First-principles data

With r²SCAN, we obtain for MnLi3H6 (space group R3) a ΔE_f of -0.3 eV/atom. Calculations on SnSr3S (space group Pnma) with PBE yield a ΔE_f of -1.1 eV/atom. Calculations on Cs2RbLuCl6 (space group Fm-3m) with r²SCAN yield a ΔE_f of -2.4 eV/atom. With HSEsol, we obtain for Ba2Cd2Sb3 (space group C2/m) a ΔE_f of -0.8 eV/atom. With r²SCAN, we obtain for Be2Mo5B4 (space group Cmmm) a ΔE_f of -0.4 eV/atom. With r²SCAN, we obtain for MoCs2Se4 (space group I41/a) a ΔE_f of -1.0 eV/atom. With r2SCAN+U+rVV10, we obtain for MnH3P2O8 (space group P-1) a ΔE_f of -1.9 eV/atom. With r2SCAN+rVV10, we obtain for SnBaS3 (space group C2221) a ΔE_f of -1.3 eV/atom. Calculations on sodium pyrosilicate (Na6Si2O7) (space group P-1) with r²SCAN yield a ΔE_f of -2.4 eV/atom. Experiment gives Na6Si2O7 (phase not stated) a formation enthalpy of -3583 kJ/mol (298 K). Calculations on VCr2F6 (space group P21/c) with r2SCAN+U yield a ΔE_f of -2.8 eV/atom. With r2SCAN+rVV10, we obtain for Ti2GaK5O8 (space group P-1) (no spin) a ΔE_f of -2.4 eV/atom. Calculations on ordered Cs0.2Na0.8Br (space group I4mm) with r2SCAN+rVV10 yield a ΔE_f of -1.8 eV/atom. With r²SCAN, we obtain for OsMoVB6 (space group P3m1) (no spin) a ΔE_f of -0.5 eV/atom. With PBE, we obtain for CeCo5P3 (space group Cmcm) a ΔE_f of -0.8 eV/atom. Calculations on HSF (space group I-4) with r2SCAN+D4 yield a ΔE_f of -0.9 eV/atom. Calculations on InAgP2Se6 (space group P-31c) with r2SCAN+rVV10 yield a ΔE_f of -0.3 eV/atom. Calculations on Li2SiS3 (space group Pna21) with r²SCAN yield a ΔE_f of -1.2 eV/atom. With r²SCAN, we obtain for half-Heusler SnInLi a ΔE_f of -0.3 eV/atom. With HSE06, we obtain for beta-sodium disulfide a ΔE_f of -0.9 eV/atom. Experiment gives it a formation enthalpy of -398 kJ/mol for Na2S2 (powder, 298.15 K, experimental value quoted from the National Bureau of Standards tables). With r²SCAN, we obtain for LiCa2Os3 (space group P63/mmc) a ΔE_f of 0.0 eV/atom. With r2SCAN+U, we obtain for V3Mn2O8 (space group C2/m) a ΔE_f of -2.3 eV/atom. With r2SCAN+rVV10, we obtain for zirconium triiodide (ZrI3) (space group P63/mcm) a ΔE_f of -1.1 eV/atom. Measurements on ZrI3 (P63/mcm) find a formation enthalpy of -431 kJ/mol (hexagonal). With r2SCAN+rVV10, we obtain for MnLiSb (space group F-43m) a ΔE_f of -0.4 eV/atom. With rev-vdW-DF2, we obtain for S2O4Cl2 (space group P1) a ΔE_f of -0.9 eV/atom.